Simulation summary

Zn3S2Te [P3m1], -1.5% biaxial strain in the (0001) plane / PET-MAD-S 1.6 (machine-learned potential) / volume per atom: 21.9 Å3/atom
CaLaInSn [F-43m] / PET-OMat-S (machine-learned potential) / lowest zone-center optical phonon frequency (negative if imaginary): 98.97 1/cm
O3-NaTiO2 / GGA-PBEsol / computed VBM–CBM gap: 0.00 eV
NbW2C2N [Amm2] / PET-OMAD-S (machine-learned potential) / shear modulus (VRH average): 227.1 GPa / modulus of elasticity (Hill average): 558.5 GPa / ν (Hill average): 0.230 / speed of sound (longitudinal, polycrystalline): 7.004 km s⁻¹ / polycrystalline transverse sound velocity: 4.149 km s⁻¹ / Debye temperature (elastic): 625.6 K
ordered BaZr0.5Ti0.5S3 [Fm-3m] / GGA-PBEsol / speed of sound (longitudinal, polycrystalline): 5.517 km s⁻¹ / polycrystalline transverse sound velocity: 3.027 km s⁻¹ / Debye temperature (elastic): 353.1 K
NaBaBi [F-43m] / PBEsol+D3(BJ) / computed direct gap Eg,dir: 1.296 eV
HfPdGe2 [P4/mmm] / N12 / formation energy from the elements: -0.61 eV per atom
WCu2Ag [P4/mmm] / HSE / computed VBM–CBM gap: 0.00 eV
WNbS2Se2 [R3m] / rVV10 / elastic stiffness coefficient c33: 55.21 GPa / elastic stiffness coefficient c44: 11.94 GPa / ν (Hill average): 0.262
Sc3Ir3Co3Al2In [Imm2] / HSE / computed VBM–CBM gap: 0.00 eV
SrLaPSe [R3m], (0001)-plane biaxial strain: +1.6% / r²SCAN / a-axis lattice constant: 4.433 Å / c lattice constant: 21.26 Å / ρ_calc: 4.633 g/cm3 / mean nearest-neighbour distance: 3.060 Å / shortest Se nearest-neighbour distance: 3.164 Å / longest Se bond length in the first coordination shell: 3.187 Å
TaIrGe [F-43m], +1.6% biaxial strain in the (110) plane / mBJ / computed VBM–CBM gap: 1.04 eV; vs measured: unstrained TaIrGe (cubic half-Heusler (LiAlSi-type), F-43m): band gap 1.64 eV (ceramic, 300 K, UV-vis diffuse reflectance)
Li2PtH6 (lithium hexahydridoplatinate(IV)) [Fm-3m], (001) plane strained biaxially by +3.6%, remaining dimensions unchanged / optB88-vdW / computed direct gap Eg,dir: 4.419 eV
Al4SiGe3P4 [Cm], +2% biaxial strain in the (001) plane / HSE / computed VBM–CBM gap: 1.03 eV
ordered Mg0.5Cd0.5I [P6_3/mmc] / r²SCAN / average electron effective mass: 0.36 m_0
ordered ZnCuAs0.75P0.25 [I4mm] / PET-OMAD-S (machine-learned potential) / formation energy from the elements: -0.04 eV per atom
orthorhombic cesium lead bromide, uniaxial [100] strain of +1.2% / LDA / volume per atom: 34.3 Å3/atom; vs measured: unstrained CsPbBr3 (Pnma): volume 39.83 Å³/atom (diffraction)
MgTe (magnesium telluride) [R3m], (0001)-plane biaxial strain: -1% / PBEsol+D3(BJ) / computed VBM–CBM gap: 2.54 eV; vs measured: unstrained MgTe (phase not stated): band gap 3.49 eV
BaNiSn3 [I4mm], (001)-plane biaxial strain: +1% / PET-OMAD-S (machine-learned potential) / lowest zone-center optical phonon frequency (negative if imaginary): 72.58 1/cm
Heusler Cu2ZnAl / LDA / volume per atom: 12.2 Å3/atom
Mg2Y3Lu [P4/mmm] / optB86b-vdW / DOS near EF (about ±0.2 eV): 1.389 states/eV per atom
SrSnSO6 [P312] / HSE / volume per atom: 12.8 Å3/atom
Hg2Mg3S2Te3 [R3m] / r²SCAN / volume per atom: 30.1 Å3/atom
ZnMoPt6 [P4/mmm], on the lattice of MgMoPt6 / SOGGA / computed VBM–CBM gap: 0.00 eV
Sn7S2Se2Te3 [C2/m] / r²SCAN / lowest zone-center optical phonon frequency (negative if imaginary): -70.90 1/cm
AgBS2 [C2/c] / LDA / average electron effective mass: 0.56 m_0
Sc2Mn3Sn [C2/m] / GGA-PBEsol / DOS near EF (about ±0.4 eV): 1.223 states/eV per atom / spin polarisation in the vicinity of the Fermi level: -63.49 % / maximum zone-centre vibrational frequency of the computational cell: 263.1 1/cm / largest single-site spin moment (m_max): 1.974 μ_B
wurtzite gallium nitride [P6_3mc], [0001]–[1-100] shear strain: +3% / SCAN / computed VBM–CBM gap: 2.31 eV; vs measured: unstrained GaN (2H, P63mc): band gap 3.39 eV (300 K)
Rb2SBr4I2 [C2/m] / HSE / computed direct gap Eg,dir: 1.884 eV
ZrTiCl4F2 [I4/mmm] / GGA-PBEsol (remark: doubtful: the cell and its end members may not have kept one structure) / ZrTiF6–ZrTiCl6 mixing energy (Fm-3m endmembers as reference): -6.237 meV per atom
Na2LiO3 [Cm] / GGA-PBEsol / volume per atom: 12.6 Å3/atom
A15 Cr3Ge / PBEsol+DMFT / largest local d moment surviving at long times in the paramagnet: 0.195 μ_B / highest instantaneous on-site magnetic moment of the d electrons: 1.962 μ_B / quasiparticle mass enhancement: 1.288